formula & symmetry & case & functional & remark & result & measured \\
\hline
Sr2AgAuBi2 & Cm & - & DFT-PBEsol & - & volume 28.3 Å³/atom & - \\
hexagonal BaPdO3 & P63mc, #186 & - & DFT-PBEsol & - & wavenumber of the lowest-lying optical phonon at the Brillouin zone centre (negative if imaginary) 82.89 cm⁻¹ & - \\
tetragonal Au2AgIn & I4/mmm, #139 & - & optB88-vdW & - & volume 19.0 Å³/atom & - \\
2H-silver aluminum oxide & - & - & BEEF-vdW & - & volume 11.5 Å³/atom & volume = 11.09 Å³/atom (diffraction) \\
tetragonal BSi2As & I-42d, #122 & biaxially strained by +1.5% in the (001) plane & DFT-r2SCAN & - & wavenumber of the lowest-lying optical phonon at the Brillouin zone centre (negative if imaginary) 159.1 cm⁻¹ & - \\
orthorhombic TiAg & Pmma, #51 & biaxially strained by -1.2% in the (010) plane & DFT-r2SCAN & - & volume 17.0 Å³/atom & unstrained TiAg (P4/mmm): volume = 17.17 Å³/atom (diffraction) \\
Cd3HgSSe3 & Amm2 & - & DFT (LDA) & - & enthalpy of formation -0.47 eV atom⁻¹ & - \\
tetragonal TiAl2Si & I4/mmm, #139 & keeping the ZrAl2Si lattice & PBEsol+DMFT & - & largest local d moment surviving at long times in the paramagnet 0.163 μB; maximum short-time (τ = 0) d-shell moment 1.655 μB; quasiparticle mass renormalisation 1.124 & - \\
tetragonal CuAgMnSbS4 & I-4, #82 & - & DFT-PBEsol & - & total magnetic moment per atom 0.50 μB per atom & - \\
Cu2SnS3 & Imm2 & +2% biaxial strain in the (001) plane & DFT-r2SCAN & - & maximum first-shell S–neighbour separation r_max 2.523 Å; (001) out-of-plane strain -2.581 % & - \\
BeCd2ZnTe4 & R3m & - & DFT-PBEsol & - & enthalpy of formation -0.32 eV atom⁻¹ & - \\
TiPt2Se3Te3 & P3m1 & - & r²SCAN+D3(BJ) & - & wavenumber of the lowest-lying optical phonon at the Brillouin zone centre (negative if imaginary) 25.98 cm⁻¹ & - \\
wurtzite beryllium telluride & - & +2.4% biaxial (0001) strain at constant perpendicular cell length & WC & - & calculated lowest direct bandgap 2.451 eV & unstrained BeTe (F-43m): smallest direct gap = 4.1 eV (298 K) \\
tetragonal NiAgSn & I4/mmm, #139 & - & DFT-r2SCAN & - & DOS within ~0.2 eV of E_F 0.637 states/eV per atom & - \\
rhombohedral Al5P3As2 & R3m, #160 & biaxially strained by +1.2% in the (0001) plane & PET-OMat-S (machine-learned potential) & - & volume 22.3 Å³/atom & - \\
tetragonal Ru5TiSi4 & P4/mmm, #123 & - & SevenNet-l3i5 (machine-learned potential) & - & enthalpy of formation -0.65 eV atom⁻¹ & - \\
CaCu2SiP & I4mm & - & DFT-HSE06 & - & enthalpy of formation -0.56 eV atom⁻¹ & - \\
rhombohedral Sc2SeS & R-3m, #166 & - & HISS & - & calculated band-gap energy 0.00 eV & - \\
r-boron nitride & - & biaxially strained by +1% in the (0001) plane & GFN1-xTB (tight binding) & without LO-TO splitting & highest phonon wavenumber at q = 0 (without LO–TO splitting) 1196 cm⁻¹ & unstrained BN (rhombohedral, ABC stacking, R3m): highest zone-centre phonon = 1366 cm⁻¹ (powder, Raman spectroscopy) \\
hexagonal tungsten dinitride & P-6m2, #187 & biaxially strained by -2.4% in the (10-10) plane & r²SCAN+SOC & - & calculated lowest direct bandgap 1.450 eV & - \\
rhombohedral Sc2Co3Ga & R-3m, #166 & under 10 GPa & optPBE-vdW & - & DOS within ~0.2 eV of E_F 1.110 states/eV per atom & - \\
rhombohedral Fe5Co3 & R32, #155 & - & r²SCAN+rVV10 & - & volume 11.5 Å³/atom & - \\
monoclinic ZrNbVN3 & Cm, #8 & keeping the TaNbVN3 lattice & DFT-PBEsol & - & electron-phonon coupling constant λ 0.248; conduction-electron mean free path at room temperature 6.251 nm & - \\
cubic Be4Se3O & P-43m, #215 & - & DFT-HSE06 & - & calculated lowest direct bandgap 2.619 eV & - \\